{"formula": "CuGaZn", "sg": "Pmmm, orthorhombic", "xc": "GGA-PBEsol", "energy of formation [eV/atom]": 0.00}
{"formula": "W2SeTe3", "sg": "P3m1", "xc": "LDA", "energy of formation [eV/atom]": -0.14}
{"formula": "Li2Be2CSe", "sg": "P4mm", "xc": "PBE+D3(BJ)", "energy of formation [eV/atom]": -0.35}
{"formula": "PbSnF₄", "sg": "P2₁, monoclinic", "xc": "GGA-PBE", "energy of formation [eV/atom]": -2.29}
{"formula": "ordered Mg₀.₂₅Hg₀.₇₅S₀.₅Se₀.₅", "sg": "Amm2, orthorhombic", "xc": "GGA-PBEsol", "energy of formation [eV/atom]": -0.45}
{"formula": "LiInTe₂", "sg": "R3m, rhombohedral", "xc": "GGA-PBEsol", "energy of formation [eV/atom]": -0.51}
{"formula": "Ti₃Al₃C₅", "sg": "P6₃/mmc, hexagonal", "xc": "vdW-DF-C09", "remark": "doubtful: it includes the strain energy of another functional's geometry", "energy of formation [eV/atom]": -0.55}
{"formula": "CdHgSnSe₄", "sg": "I4̄, tetragonal", "xc": "PBE+D3(BJ)", "remark": "doubtful: it includes the strain energy of another functional's geometry", "energy of formation [eV/atom]": -0.36}
{"formula": "LaNi₃B₄O₁₂", "sg": "R32, rhombohedral", "xc": "revTPSS", "remark": "doubtful: it includes the strain energy of another functional's geometry", "energy of formation [eV/atom]": -1.83}
{"formula": "AlN", "sg": "P63/mmc", "case": "started as NiAs type", "xc": "MACE-MPA-0 (machine-learned potential)", "energy of formation [eV/atom]": -1.19, "experiment": "AlN (P63mc): formation enthalpy -318 kJ/mol (298 K, Kubaschewski thermochemical tables)"}
{"formula": "ordered InGa₀.₅Al₀.₅S₃", "sg": "P6̄m2, hexagonal", "xc": "PW91", "remark": "doubtful: it includes the strain energy of another functional's geometry", "energy of formation [eV/atom]": -0.62}
{"formula": "Cu₆AlGe", "sg": "Pmm2, orthorhombic", "xc": "LDA", "remark": "doubtful: it includes the strain energy of another functional's geometry", "energy of formation [eV/atom]": -0.11}
{"formula": "Gd₃Zn₆Ga₂", "sg": "I4mm, tetragonal", "xc": "PBE+U", "energy of formation [eV/atom]": -0.33}
{"formula": "ZrNb₂Co₉", "sg": "I4/mmm, tetragonal", "xc": "GGA-PBE", "energy of formation [eV/atom]": -0.09}
{"formula": "K2LiBiCl6", "sg": "P4/mmm", "xc": "r²SCAN", "remark": "doubtful: it includes the strain energy of another functional's geometry", "energy of formation [eV/atom]": -1.70}
{"formula": "ordered Mg₀.₅Zn₀.₅O", "sg": "P3m1, trigonal", "case": "P3m1 site ordering, fraction of unlike pairs = 17%", "xc": "GGA-PBE", "energy of formation [eV/atom]": -2.08}
{"formula": "ordered Sn₀.₅Ge₀.₂₅Si₀.₂₅N", "sg": "Pmc2₁, orthorhombic", "xc": "PET-OMAD-S (machine-learned potential)", "energy of formation [eV/atom]": -0.31}
{"formula": "ordered W₀.₅Mo₀.₅O₃", "sg": "Pmma, orthorhombic", "case": "Pmma site ordering, fraction of unlike pairs = 67%", "xc": "GGA-PBEsol", "energy of formation [eV/atom]": -2.10}
{"formula": "NbWO₅", "sg": "Amm2, orthorhombic", "xc": "GGA-PBEsol", "energy of formation [eV/atom]": -2.42}
{"formula": "TiNbN2", "sg": "P2/m", "xc": "r²SCAN", "energy of formation [eV/atom]": -1.58}
{"formula": "Ti₆GaSb", "sg": "P6̄m2, hexagonal", "xc": "r²SCAN", "energy of formation [eV/atom]": -0.37}
{"formula": "AgAlSeS", "sg": "I2₁2₁2₁, orthorhombic", "xc": "GGA-PBEsol", "energy of formation [eV/atom]": -0.66}
{"formula": "AuGaSTe", "sg": "R3m, rhombohedral", "xc": "LDA", "energy of formation [eV/atom]": -0.20}
{"formula": "Ca3Hf3Ge2C2", "sg": "P-4m2", "xc": "GGA-PBEsol", "energy of formation [eV/atom]": -0.29}
{"formula": "KRbInNaCl₆", "sg": "F4̄3m, cubic", "xc": "PET-OMat-S (machine-learned potential)", "energy of formation [eV/atom]": -1.78}
{"formula": "β-H₂NiO₂", "case": "P3̄m1 symmetry prior to optimization", "xc": "rev-vdW-DF2", "energy of formation [eV/atom]": -0.90, "experiment": "formation enthalpy -528.1 kJ/mol, or -1.095 eV/atom (298 K)"}
{"formula": "RbZn₂BO₃Cl₂", "sg": "R32, rhombohedral", "xc": "SevenNet-0 (machine-learned potential)", "energy of formation [eV/atom]": -1.90}
{"formula": "GaAlAs2", "sg": "F-43m", "xc": "AM05", "remark": "doubtful: it includes the strain energy of another functional's geometry", "energy of formation [eV/atom]": -0.38}
{"formula": "SrZrC₄", "sg": "C2/m, monoclinic", "xc": "PET-OMat-S (machine-learned potential)", "energy of formation [eV/atom]": -0.02}
{"formula": "AlB₂N₃", "sg": "P3m1, trigonal", "xc": "PET-OMAD-S (machine-learned potential)", "remark": "doubtful: it includes the strain energy of another functional's geometry", "energy of formation [eV/atom]": -0.74}
{"formula": "BaSrF4", "sg": "R-3m", "xc": "optB88-vdW", "energy of formation [eV/atom]": -4.40}
{"formula": "RbKMnF₄", "sg": "P4/mmm, tetragonal", "xc": "PBE+U", "energy of formation [eV/atom]": -3.00}